Calculated properties

In$_{4}$GaP$_{2}$Sb$_{3}$ in R3m | B3PW91 | theoretical minimum vertical band gap: 0.220 eV
Li$_{2}$YRhO$_{4}$ in P2/m | M06-HF | theoretical minimum vertical band gap: 11.47 eV
InGa$_{4}$P$_{5}$ in I$\bar{4}$m2 | evGW@r2SCAN | theoretical minimum vertical band gap: 2.247 eV
LuAsO4 in P2/c, on the lattice of LuVO4 | DFT-HSE06 | theoretical minimum vertical band gap: 4.632 eV
Al$_{4}$P$_{2}$AsSb in R3m | DFT (LDA) | theoretical minimum vertical band gap: 0.699 eV
Heusler TiFe2Sn in Fm-3m | HSEsol | theoretical minimum vertical band gap: 1.528 eV
MgS in R3m | TASK | theoretical minimum vertical band gap: 5.961 eV
PbCdSn$_{2}$Se$_{4}$ in C2/m, biaxial ε$_{∥}$ = -1.5%, (010) plane | DSH+SOC | theoretical minimum vertical band gap: 0.631 eV
WSTe in R3m | HSE06+D3(BJ) | theoretical minimum vertical band gap: 1.983 eV
CsLuSeTe in R3m | DFT-r2SCAN | theoretical minimum vertical band gap: 2.280 eV
Ti2PtNiGe2 in R3m, -2% uniaxial strain along [0001] | DD-r2SCANH | theoretical minimum vertical band gap: 1.599 eV
CdZn$_{3}$S$_{4}$ in P$\bar{4}$m2, keeping the CdZn$_{3}$Se$_{4}$ lattice | B3LYP | theoretical minimum vertical band gap: 2.535 eV; vs experiment: Cd0.25Zn0.75S (alloy, P63mc): band gap = 3.2 eV (film, optical absorption)
Be$_{2}$Zn$_{2}$TeSe$_{3}$ in Pm, +2% biaxial strain parallel to (100), zero out-of-plane strain | DFT-HSE06 | theoretical minimum vertical band gap: 2.247 eV | E(ε) − E(0): 7.905 meV/atom | half-trace of the in-plane stress tensor (compression negative): 2.922 GPa
KSbS2 in P-3m1 | BEEF-vdW | theoretical minimum vertical band gap: 1.483 eV; vs experiment: KSbS2 (C2/c): band gap = 1.67 eV (polycrystal, 300 K, database entry flagged as not calculated)
Cu$_{2}$ZnCl$_{4}$ in P$\bar{4}$2m | LDA (VWN) | theoretical minimum vertical band gap: 1.195 eV
InGa2As3 in I-4m2 | evGW@r2SCAN | theoretical minimum vertical band gap: 1.047 eV
BaSi$_{6}$N$_{8}$O in Imm2, biaxial ε$_{∥}$ = -1.2%, (001) plane | DFT-HSE06 | theoretical minimum vertical band gap: 5.778 eV
calcium ferrite-type SrIn$_{2}$O$_{4}$ | rMS-RPBEl | theoretical minimum vertical band gap: 2.360 eV; vs experiment: band gap = 3.6 eV (tunnel structure)
Rb$_{2}$CdF$_{4}$ in I4/mmm, biaxial ε$_{∥}$ = +0.8%, (001) plane | DFT-PBEsol | theoretical minimum vertical band gap: 4.787 eV
Cu2AlBSe4 in I-4 | MS2 | theoretical minimum vertical band gap: 1.763 eV
SiSn in P$\bar{6}$m2, biaxial ε$_{∥}$ = -1%, (0001) plane | M06-SX | theoretical minimum vertical band gap: 0.858 eV
NaAgCl6 in R-3 | rev-vdW-DF2 | theoretical minimum vertical band gap: 0.399 eV
zinc-blende ZnSe in F-43m | AM05 | theoretical minimum vertical band gap: 1.277 eV; vs experiment: band gap = 2.67 eV (300 K, direct)
Al$_{2}$PSb in R3m, +2.4% biaxial strain parallel to (0001), zero out-of-plane strain | LC-ωPBE | theoretical minimum vertical band gap: 5.396 eV